DFT results

crystal & symmetry & system & functional & result & experiment \\
\hline
tetragonal AgCsTe₂ & P4/nmm & element: Te & r2SCAN, initial state alone & mean Te 3d5/2 core-electron binding energy (CEBE) neglecting final-state effects 571.68 eV; range of initial-state Te 3d5/2 binding energies across sites 0.75 eV & - \\
AgRhF6 & P-1 & - & r2SCAN meta-GGA & max. atomic moment 0.69 μB; Js 0.22 T & - \\
orthorhombic Ge₂ScY₂ & Immm & - & r2SCAN meta-GGA & max. atomic moment 0.29 μB; Js 0.00 T; absolute DOS spin polarization at EF 0.0 %; lowest energy among non-FM spin configurations, referenced to FM -49 meV per magnetic atom & - \\
monoclinic AsAuGe & C2 & - & HSE06 hybrid DFT & calculated energy band gap 0.45 eV & - \\
half-Heusler GeIrTa & - & - & HSE06 hybrid DFT & calculated smallest valence-to-conduction band separation at the same k-point 2.48 eV & - \\
orthorhombic MnP₂Sr₂ & Cmc2₁ & - & r2SCAN meta-GGA & magnetization M 0.00 Bohr magnetons per atom & - \\
hexagonal GaPd₂ & P6/mmm & - & r2SCAN meta-GGA & formation energy per atom -0.20 eV per atom & GaPd2 (Pnma): formation enthalpy -193 kJ/mol (give or take 0.021, by high-temperature direct synthesis calorimetry) \\
triclinic F₆FeNi & P1̄ & - & r2SCAN+U & formation energy per atom -2.21 eV per atom & - \\
rhombohedral F₆SbTl & R3̄ & - & HSE06 hybrid DFT & calculated energy band gap 5.69 eV & - \\
rhombohedral Cl₃Lu & R3̄ & - & DD-RSH-CAM with spin-orbit coupling & calculated energy band gap 8.55 eV & - \\
tetragonal BiTh₂ & P4/nmm & - & r2SCAN+rVV10 & bulk modulus B0 78 GPa & - \\
monoclinic Br₄Cl₄N₃P₃ & Cm & - & r2SCAN+D4 & formation energy per atom -0.53 eV per atom & - \\
tetragonal BiFeO₃ & P4mm & - & r2SCAN+rVV10 & max. atomic moment 3.60 μB; Js 0.00 T; lowest energy among non-FM spin configurations, referenced to FM -202 meV per magnetic atom & BiFeO3 (R3c): ordered moment 3.8 μB (for Fe, approximate), saturation magnetisation 0.0013 T (298 K, approximate, epitaxial film of an antiferromagnet) \\
monoclinic F₄GaV & C2/m & - & HSE06 hybrid DFT & calculated smallest valence-to-conduction band separation at the same k-point 3.53 eV & - \\
monoclinic Co₄Sc₃Si₈Zr₅ & Pm & - & DFT (PBEsol) & mass density 5.57 g/cc; Fermi-level density of states 0.86 per eV per atom & - \\
hexagonal Bi₂LuTe₃U₃ & P6₃/mcm & - & r2SCAN+rVV10 & average volume per atom 28.6 A^3/atom & - \\
brucite H₂MgO₂ & P3̄m1 & - & G0W0@r2SCAN & minimum direct gap from r²SCAN-based G₀W₀ 8.40 eV; Eg,dir − Eg (G0W0 on r2SCAN) 0.00 eV & - \\
PbFCl-type CaClH & - & - & HSE06 hybrid DFT & calculated energy band gap 5.03 eV & - \\
triclinic MoO₈P₂ & P1 & - & r2SCAN+U & average volume per atom 13.8 A^3/atom & - \\
tetragonal ORa₂Se & P4/nmm & - & r2SCAN meta-GGA & calculated energy band gap 2.52 eV & - \\
CsLiWO4 & R3 & - & DFT (PBE) & average volume per atom 21.6 A^3/atom & - \\
orthorhombic Fe₄Ge₄Ti₃ & Immm & - & r2SCAN meta-GGA & average volume per atom 14.4 A^3/atom & - \\
α-MnNaO₂ & - & - & r2SCAN+U+rVV10 & mass density 4.29 g/cc; energy above the convex hull of competing phases -68 meV per atom & MnNaO2 (β, Pmmn): density 4.2 g/cm³ \\
rhombohedral F₃PbRb & R3̄ & - & HSE06 hybrid DFT & calculated smallest valence-to-conduction band separation at the same k-point 5.57 eV; mass density 5.18 g/cc; energy above the convex hull of competing phases -26 meV per atom & - \\